Simulation summary

With HISS, we obtain for Cu3SbTe4 in No. 121 a calculated band-gap energy of 0.00 eV.

Calculations on Ga2NAs in No. 156 ((11-20) plane strained biaxially by +1.5%) with GGA-PBEsol yield a strain energy per atom of 3.584 meV/atom and a mean in-plane stress σ∥ (positive = tensile) of 2.477 GPa.

With rVV10, we obtain for GeSb2Te4 in No. 160 ((0001) plane strained biaxially by +1%) a wavenumber of the lowest-lying optical phonon at the Brillouin zone centre (negative if imaginary) of 31.53 cm⁻¹.

With GGA-PBEsol, we obtain for PbBi2SnO6 in No. 146 a cell length a of 5.991 Å, a c-axis length of 15.12 Å, a mass per unit volume of 8.906 g/cm^3 and a mean nearest-neighbour distance of 2.182 Å.

With r²SCAN, we obtain for Sr2ScO3H in No. 107 (in the unit cell of Sr2AlO3H) a wavenumber of the lowest-lying optical phonon at the Brillouin zone centre (negative if imaginary) of 128.4 cm⁻¹, a mean clamped-ion dielectric constant of 3.918, a polarization-averaged long-wavelength refractive index of 1.979 and a Δn (ne − no) of -0.032.

Calculations on MoPt3 in P63/mmc with r²SCAN yield an electronic DOS in a window of about ±0.4 eV centered on the Fermi energy of 0.736 states/eV per atom and a highest Gamma-point phonon wavenumber of the calculated cell of 201.8 cm⁻¹.

Calculations on pyrite-type SiP2 in Pa-3 with r²SCAN yield a V/N of 15.6 A^3/atom. Experimentally, it has a volume of 15.28 Å³/atom (diffraction).

Calculations on BeZn2CdSe4 in No. 111 with r²SCAN yield a cell length a of 5.687 Å, a c-axis length of 5.597 Å, a mass per unit volume of 5.211 g/cm^3 and a mean nearest-neighbour distance of 2.368 Å.

Calculations on BaCaAuP in No. 216 with r²SCAN yield a V/N of 26.9 A^3/atom.

With r²SCAN-L, we obtain for Ru3LiSi2 in No. 123 (remark: doubtful: it includes the strain energy of another functional's geometry) a heat of formation of -0.28 eV per atom.

With HSE, we obtain for CaMg2Ga4 in No. 139 a wavenumber of the lowest-lying optical phonon at the Brillouin zone centre (negative if imaginary) of 35.45 cm⁻¹.

Calculations on Al6P2AsSb3 in P3m1 (on the lattice of Ga6P2AsSb3) with GGA-PBEsol yield a wavenumber of the lowest-lying optical phonon at the Brillouin zone centre (negative if imaginary) of 34.75 cm⁻¹.

Calculations on Li2RuIn in No. 216 with SevenNet-l3i5 (machine-learned potential) yield an isotropic shear modulus μ (Hill approximation) of 19.41 GPa, an E_VRH of 54.09 GPa, an elastic stiffness coefficient c11 of 94.99 GPa, an elastic stiffness coefficient c12 of 78.89 GPa, an elastic stiffness coefficient c44 of 34.51 GPa and a ν (Hill average) of 0.393.

Calculations on CsNO3 in No. 59 ((100) plane strained biaxially by +2%) with r²SCAN+D3(BJ) yield a V/N of 17.6 A^3/atom. In experiments on unstrained CsNO3 (P31), the volume is 17.70 Å³/atom (diffraction).

Calculations on Ge5SSe3Te in No. 160 ((0001) plane strained biaxially by -0.5%) with r²SCAN yield a V/N of 24.0 A^3/atom.

With r²SCAN, we obtain for MgAg2SnTe4 in No. 82 (+2.4% strain along [100], no Poisson relaxation) a wavenumber of the lowest-lying optical phonon at the Brillouin zone centre (negative if imaginary) of 30.11 cm⁻¹.

Calculations on TiMnAl2 in No. 123 with HSE (remark: doubtful: the cells may be in different spin or electronic states, so their differences needn't come from the stated change) yield an electronic DOS in a window of about ±0.4 eV centered on the Fermi energy of 0.374 states/eV per atom and a spin polarisation of the electronic states near the Fermi level of -39.13 %.

With HSE, we obtain for CaPdGa2Pb in I4mm a V/N of 22.1 A^3/atom.

With r²SCAN, we obtain for Pb4CdSTe4 in No. 160 (shear strain of +3.6% between the [11-20] and [1-100] directions) (remark: without LO-TO splitting) an ω_max(Γ) of 194 cm⁻¹.

With HSE, we obtain for Ca3Sn2O7 in No. 65 a calculated minimum direct energy gap of 3.803 eV.

With LDA+U+SOC, we obtain for CsLiMnTe2 in No. 119 ((001) plane strained biaxially by +1.6%) (remark: not the ground state) a magnetization M of 1.00 μ_B/atom.

Calculations on MnIr3 in No. 123 with HSE (remark: not the ground state) yield a V/N of 14.0 A^3/atom.

Calculations on GaNbF6 in No. 225 with GGA-PBEsol yield an elastic stiffness coefficient c44 of 0.74 GPa and a ν (Hill average) of 0.406.

Calculations on Mg2ZnN2 in No. 139 ((100) plane strained biaxially by -3.6%) with DFT-LDA yield a V/N of 10.9 A^3/atom.

With PET-OMat-S (machine-learned potential), we obtain for Mg2CuGaSe4 in I-42m a V/N of 24.7 A^3/atom.

Calculations on In5Ga2Sb3As4 in No. 160 (uniaxially strained by -3.6% along [0001]) with r²SCAN yield a wavenumber of the lowest-lying optical phonon at the Brillouin zone centre (negative if imaginary) of 22.70 cm⁻¹.

Calculations on Al4P3Sb in No. 38 with PET-OMat-S+D3(BJ) (machine-learned potential) yield a V/N of 22.2 A^3/atom.

With GGA-PBEsol, we obtain for CaZn3V2O8 in No. 166 a heat of formation of -2.00 eV per atom.

Calculations on RuIr2CuAl4 in No. 99 with r²SCAN+D3(BJ) yield an electronic DOS in a window of about ±0.2 eV centered on the Fermi energy of 0.224 states/eV per atom.

With HISS+SOC, we obtain for Ba2IrZnN in P4/mmm (remark: without LO-TO splitting) an ω_max(Γ) of 807 cm⁻¹.

With r²SCAN, we obtain for Sc3Pd2Zn in No. 123 a directionally averaged bare plasma frequency of 4.992 eV, a basal-plane Drude plasma energy ħω_p of 5.573 eV, a c-axis unscreened plasma energy of 3.554 eV, a mean ρ0 × λ over crystal directions of 10.99 10⁻¹⁶ Ω m², a resistivity–mean free path product in the basal plane of 8.973 10⁻¹⁶ Ω m² and a product of resistivity and electron mean free path along the c direction of 19.92 10⁻¹⁶ Ω m².

Calculations on Ca2SnGeP4 in No. 82 with PET-MAD-S 1.6 (machine-learned potential) (remark: doubtful: the cell is unstable against strain in DFT) yield an elastic stiffness coefficient c11 of 121.8 GPa, an elastic stiffness coefficient c12 of 47.99 GPa, an elastic stiffness coefficient c13 of 39.11 GPa, an elastic stiffness coefficient c33 of 37.20 GPa and an elastic stiffness coefficient c44 of 22.14 GPa.